First-principles data

Compound, Symmetry, experimental value, Theory, Average volume per atom [A^3/atom]
Pd2Ge, Pnma, -, r2SCAN, 15.2
TaNiCu, P-6m2, -, r2SCAN, 13.1
Au3In2Ga, C2/c, -, r2SCAN, 21.0
Cs2TlCd2F7, I4/mmm, -, r2SCAN, 19.4
Pd9GaSb2, P4/mmm, -, r2SCAN, 15.7
GeP2S6, R3, -, r2SCAN+rVV10, 21.2
BaAg3Al2, Cmcm, -, r2SCAN, 22.4
La4O3Br4, Pmm2, -, r2SCAN, 23.4
SrLa2Te4, I-42d, -, r2SCAN+rVV10, 33.0
Sc3AuN, C2/c, -, r2SCAN, 16.8
Sc3Rh4, R-3, -, r2SCAN, 16.0
NiZnSb, F-43m, -, r2SCAN, 17.0
MoFe6Al5, Cmmm, -, r2SCAN, 12.4
SrPdO3, R-3c, -, r2SCAN, 12.3
Ni2PdGa2, P4/mbm, -, r2SCAN, 12.8
K2ReH9, P-62m, volume 12.23 Å³/atom (diffraction), r2SCAN, 12.0
Ca2Ir2Si2B, C2/m, -, r2SCAN, 17.7
Ta6CrRu5, Cmmm, -, r2SCAN, 15.5
C16H12CoN2O6, P2_1/c, -, r2SCAN+rVV10, 9.8
Sr6PdPt, R-3, -, r2SCAN, 43.1
RbScAu2Sb2, P-3m1, -, r2SCAN+rVV10, 27.3
Tl3Ce3PaS8, R-3m, -, r2SCAN+rVV10, 29.7
SrMg2Ag3, Cmcm, -, r2SCAN, 24.0
KBeAsO4, I-4, -, r2SCAN, 13.9
NiP4O11, P2_1/c, "volume 12.85 Å³/atom (299 K, diffraction)", r2SCAN+U, 13.0
MnSn5Cl12, C2/m, -, r2SCAN+U+rVV10, 28.2
USeBr, P-1, -, r2SCAN+rVV10, 30.3
C14H22O4, P2_1, -, r2SCAN+rVV10, 7.5
LaAgZn2Al, Imm2, -, r2SCAN, 20.5
BeBrF, P21/c, -, r2SCAN+rVV10, 18.9
Pt4Cu2Ga, P1, -, r2SCAN, 14.2
CaSn5, Cmmm, -, r2SCAN, 27.9